Simulation summary

Crystal	Space group	System	Method	Volume per atom [Å³/atom]	observed
NaLaIn2I6	#146	-	r2SCAN	45.4	-
Cs3Au2I	#12	Immm-ordered	PET-MAD-S 1.6 (machine-learned potential)	50.7	-
In3AlP2Sb2	#38	-	PBEsol	28.3	-
Cu4Ag2Al9	#12	-	CHGNet 0.3.0 (machine-learned potential)	15.2	-
AuCl3 (gold trichloride)	#14	under an applied pressure of 1 GPa	rev-vdW-DF2	24.5	AuCl3 (P21/c) at ambient pressure: volume 26.81 Å³/atom (diffraction)
InAlSe2	I-42d	at 1 GPa	PBEsol	25.4	-
ZnTl2CdF6	#123	under an applied pressure of 3 GPa	PBEsol	15.0	-
La6SbBi5	#12	-1.5% axial strain in the [100] direction	MACE-MPA-0 (machine-learned potential)	36.6	-
GeSi5C2	#6	-	PBEsol	14.7	-
HfTa3C4	C2/m	-	PBEsol	11.2	-
Pt2Au	#227	-	PBEsol	16.7	-
KCuF6	R-3	-	LDA	11.4	-
SnMo2S5Te	P3m1	-	vdW-DF2	23.1	-
CdHfO3	R3c	R3 order with 100% unlike pairs	r2SCAN	12.7	-
Ga2NP	#160	under an applied pressure of 8 GPa	vdW-DF3-opt2	14.8	-
C8H10	P21/c	at 3 GPa	rVV10	7.3	C8H10 (P21/c) at ambient pressure: volume 9.18 Å³/atom (160 K, diffraction)
Ca3LaTe4	#65	-	PBEsol	31.4	-
Nb3Ru5Cu4	#47	-	PBEsol	13.6	-
IBr3	#2	under an applied pressure of 3 GPa	HSE06+D3	30.2	-
Eu3SnZnTe5	R3m	at 2 GPa	r2SCAN	30.9	-
La4In2O	#139	-	mBEEF	29.8	-
PbSe	Pm-3m	at 2 GPa	SCAN	25.4	PbSe (Fm-3m) at ambient pressure: volume 28.71 Å³/atom (diffraction)
In5PSb4	#65	-	CHGNet 0.3.0 (machine-learned potential)	27.9	-
Mg2Cd3ZnS6	#10	-	PET-OMat-S (machine-learned potential)	19.9	-
Pt3In2	#194	-3% axial strain in the [1-100] direction	PBEsol	18.3	-
Cs2TlAlCl6	Fm-3m	-	vdW-DF2	32.2	-
ZrTaS2Te2	P3m1	-1.2% uniaxial strain along [1-100]	rev-vdW-DF2	24.1	-
La4PdPtN4	#65	-	PET-OMat-S (machine-learned potential)	17.9	-
Sr2Ti2Sb2OF2	I4/mmm	-	PBEsol	19.2	-
ScAl2GaN4	#65	-	r2SCAN	9.4	-
Hf2Zr2SSe7	#156	+1.5% (0001) biaxial strain	rev-vdW-DF2	25.2	-
CsBiSe2	R3m	-	PBEsol	33.1	-